formula & symmetry & theory & bulk elastic modulus [GPa] & lab value \\
\hline
orthorhombic La$_{2}$CoO$_{4}$ & - & r2SCAN+U & 135 & - \\
Mg$_{2}$Cd$_{3}$Se$_{5}$ & No. 119 & r2SCAN+rVV10 & 53 & - \\
Hf$_{6}$ON$_{2}$ & No. 162 & DFT-r2SCAN & 194 & - \\
InAsTe$_{3}$ & No. 14 & DFT-r2SCAN & 17 & - \\
CrB-type PrNi & - & DFT-r2SCAN & 62 & - \\
CsIn$_{5}$S$_{8}$ & No. 12 & r2SCAN+rVV10 & 49 & - \\
Er2Si4CN6 & P21/c & DFT-r2SCAN & 182 & bulk modulus 163 GPa (nitridocarbidosilicate, powder, high-pressure experiment) \\
Sn$_{3}$Se$_{4}$ & No. 55 & DFT-r2SCAN & 14 & - \\
Li5InSn & R3m & r2SCAN+rVV10 & 30 & - \\
In$_{2}$SnTe & No. 122 & r2SCAN+rVV10 & 39 & - \\
YMg$_{4}$Cu & No. 65 & DFT-r2SCAN & 49 & - \\
Nd$_{2}$Mn$_{3}$Cu$_{9}$As$_{7}$ & No. 174 & DFT-r2SCAN & 104 & - \\
ZnNiF$_{6}$ & No. 148 & DFT-r2SCAN & 48 & - \\
Sc$_{3}$HfO & No. 221 & DFT-PBEsol & 99 & - \\
Mn$_{3}$Co$_{4}$Si & No. 166 & DFT-r2SCAN & 221 & - \\
Cd$_{2}$GeS$_{4}$ & No. 82 & r2SCAN+rVV10 & 40 & - \\
ZrPd$_{2}$Cu & No. 139 & DFT-r2SCAN & 172 & - \\
Sc3Ir2In3 & P-62m & DFT-r2SCAN & 110 & - \\
CaZn$_{2}$P$_{2}$ & No. 164 & DFT-r2SCAN & 74 & - \\
Tl2MgF4 & I4/mmm & DFT-r2SCAN & 44 & - \\
RuTaO$_{4}$ & No. 65 & DFT-r2SCAN & 249 & - \\
Dy$_{6}$Mn$_{23}$ & No. 225 & DFT-r2SCAN & 68 & - \\
Ag$_{2}$CdSiS$_{4}$ & No. 7 & DFT-r2SCAN & 60 & - \\
NaCrSe$_{2}$ & No. 166 & DFT-r2SCAN & 53 & - \\